Calculated properties

crystal & symmetry & case & lab value & functional & remark & result \\
\hline
cubic FeCoNiAl & No. 216 & - & - & vdW-DF-cx & - & electronic DOS in a window of about ±0.4 eV centered on the Fermi energy 0.969 states/eV per atom; spin polarization near the Fermi level -57.82 %; largest local magnetic moment (spin contribution) 2.739 μ_B \\
monoclinic Y$_{2}$Zr$_{2}$O$_{7}$ & No. 12 & oxygen-site nitrogen ($\mathrm{N_{O}}$) (4-fold site), 1 in 21 & - & TASK & - & total spin magnetic moment of the cell 0.991 μ_B; largest local magnetic moment (spin contribution) 0.587 μ_B \\
Hf2S3Te & - & neutral Hf vacancy (4-fold site) in a sheet, 36-atom cell, from the pure elements & - & PBEsol & doubtful: this method may have relaxed the cell to another structure than the given one & E$_{f}$ 5.79 eV \\
stannite Cu$_{2}$ZnSnSe$_{4}$ & - & copper-site silver ($\mathrm{Ag_{Cu}}$), 1 in 8 & undoped Cu2ZnSnSe4 (I-4): band gap = 1.0 eV & r2SCAN & - & calculated widest DOS gap near the Fermi level E$_{F}$ 0.312 eV; calculated E$_{LUMO}$ − E$_{HOMO}$ 0.000 eV \\
cubic AgCu$_{4}$In & No. 216 & neutral copper-on-silver antisite defect ($\mathrm{Cu_{Ag}}$), 24-atom cell & - & PBEsol & - & electronic DOS in a window of about ±0.4 eV centered on the Fermi energy 0.352 states/eV per atom \\
rhombohedral SrCaF$_{2}$ & No. 166 & fluorine-site oxygen ($\mathrm{O_{F}}$), 6.25% O & - & HSE06 & doubtful: the average over energy may be far from the value at the Fermi level itself, and can even change the other way & electronic DOS in a window of about ±0.4 eV centered on the Fermi energy 0.215 states/eV per atom \\
monoclinic SnPt$_{3}$Se$_{8}$ & No. 12 & neutral fluorine at an interstitial site ($\mathrm{F_{i}}$), 24-atom cell, from the pure elements & - & PET-MAD-S 1.6 (machine-learned potential) & doubtful: it includes the strain energy of another functional's geometry & E$_{f}$ -1.18 eV \\
EuFCl & P4/nmm & (100) surface, 8.0 Å film & - & r2SCAN & - & surface formation energy 0.56 J/m² \\
InSb & - & thin film exposing the (110) face, about 8 Å thick, with P for the outermost Sb & - & HISS & - & calculated bandgap 0.00 eV \\
Rh3CuAl4 & Pmmm & neutral Al-on-Cu antisite, 32-atom cell & - & HISS & - & electronic DOS in a window of about ±0.4 eV centered on the Fermi energy 0.228 states/eV per atom \\
L12 FePd$_{3}$ & - & - & ordered moment = 2.7 μB (Cu3Au type, for Fe) & AM05 & - & electronic DOS in a window of about ±0.4 eV centered on the Fermi energy 1.123 states/eV per atom; spin polarization near the Fermi level -53.54 %; largest local magnetic moment (spin contribution) 3.246 μ_B \\
tetragonal ScCoC$_{2}$ & No. 129 & (1 0 0) surface, 5.0 Å film & - & r2SCAN & - & average distance from each atom to its closest neighbor 1.738 angstrom; geometric slab thickness excluding atomic radii 3.423 angstrom; shortest interatomic distance d$_{min}$ 1.334 angstrom \\
Ag3La2GaO6 & C2/m & - & - & LDA & - & average electron effective mass 0.56 m_e \\
tetragonal ZrW$_{2}$MoN$_{2}$ & No. 99 & (1 1 0) surface, 4.3 Å film & - & HSE12+SOC & - & calculated bandgap 0.00 eV \\
LaIrSiP & P4/nmm & Cu substituting for Ir, 1 in 8 & - & PBEsol & - & electronic DOS in a window of about ±0.4 eV centered on the Fermi energy 0.413 states/eV per atom \\
monoclinic CdHg$_{2}$C$_{3}$N$_{6}$ & No. 12 & - & - & B1WC & - & calculated bandgap 2.08 eV \\
tetragonal TiNb$_{2}$Cu & No. 99 & (1 1 0) surface, 6.9 Å film & - & BEEF-vdW & - & electron work function 4.51 eV \\
tetragonal CdZn$_{3}$Se$_{4}$ & No. 121 & - & - & PBEsol & - & bulk modulus 62 GPa \\
PdNiP & - & (100) film, about 14 Å thick (on the ordered crystal's own axes), with Mn for the outermost Ni & - & HSE06 & - & calculated bandgap 0.00 eV \\
tetragonal YGa$_{6}$Al & No. 123 & - & - & r2SCAN+SOC & - & electronic DOS in a window of about ±0.4 eV centered on the Fermi energy 0.367 states/eV per atom \\
ilmenite-type ZnTiO$_{3}$ & No. 148 & zinc-site palladium ($\mathrm{Pd_{Zn}}$), 1 in 8 & - & LDA & - & total spin magnetic moment of the cell 1.998 μ_B; largest local magnetic moment (spin contribution) 1.148 μ_B \\
orthorhombic BaCo$_{2}$S$_{3}$ & No. 63 & sulfur-site nitrogen ($\mathrm{N_{S}}$) (4-fold site), 1 in 12 & - & HSE06 & doubtful: the run may have ended in a false, metastable or unconverged electronic or spin state & electronic DOS in a window of about ±0.4 eV centered on the Fermi energy 0.030 states/eV per atom; spin polarization near the Fermi level -36.05 % \\
rhombohedral Ta$_{2}$Nb$_{2}$C$_{3}$ & No. 166 & - & - & PBEsol & - & frequency of the lowest Γ-point optical mode (negative values denote imaginary frequencies) 61.97 cm-1 \\
Ag$_{2}$PdF$_{4}$ & - & thin film exposing the (010) face, about 9 Å thick (on the ordered crystal's own axes), with H for the outermost F & - & HSEsol & - & EA 4.37 eV \\
monoclinic CaLaGeSn & No. 5 & - & - & r2SCAN & - & volume per atom 28.6 Å3/atom \\
hexagonal Ru$_{6}$GaGe & No. 187 & - & - & LDA & doubtful: the average over energy may be far from the value at the Fermi level itself, and can even change the other way & electronic DOS in a window of about ±0.4 eV centered on the Fermi energy 1.284 states/eV per atom \\
CoPt2Ni & - & (100) film, about 9 Å thick ({110} on the underlying tetragonal axes), with Sn for the outermost Pt & - & r2SCAN & doubtful & electron work function 4.37 eV \\
W3Mo3Al2 & Pmm2 & - & - & r2SCAN & - & lattice parameter a 4.924 angstrom; b-axis lattice constant 4.991 angstrom; c 4.960 angstrom; mass density 12.17 g/cm³; average distance from each atom to its closest neighbor 2.547 angstrom; average distance d$_{avg}$ from Mo to the 14 nearest atoms 2.883 angstrom \\
trigonal Y$_{3}$Zr$_{2}$N$_{4}$ & No. 164 & neutral nitrogen vacancy ($\mathrm{V_{N}}$) (site 1 of 2), 36-atom cell, from the pure elements & - & r2SCAN+SOC & - & E$_{f}$ 4.33 eV \\
V2Co3Ni & C2 & - & - & PBEsol & - & electronic DOS in a window of about ±0.4 eV centered on the Fermi energy 1.346 states/eV per atom; spin polarization near the Fermi level -22.32 %; largest local magnetic moment (spin contribution) 0.759 μ_B; excess enthalpy over a mechanical mixture of Immm VNi$_{2}$ and Immm VCo$_{2}$ 10.36 meV atom⁻¹ \\
cubic Nb$_{3}$Ga$_{2}$C & No. 213 & niobium-site tungsten ($\mathrm{W_{Nb}}$), 1 in 12 & - & r2SCAN & - & lattice parameter a 7.039 angstrom; average bond length at the dopant site (2 nearest neighbors) 2.152 angstrom; ΔV$_{atom}$/V$_{atom}$ -0.775 % \\
IrRh2Al3 & P4/mmm & neutral Ir vacancy, 24-atom cell, from the pure elements & - & MACE-MPA-0 (machine-learned potential) & - & E$_{f}$ 1.75 eV \\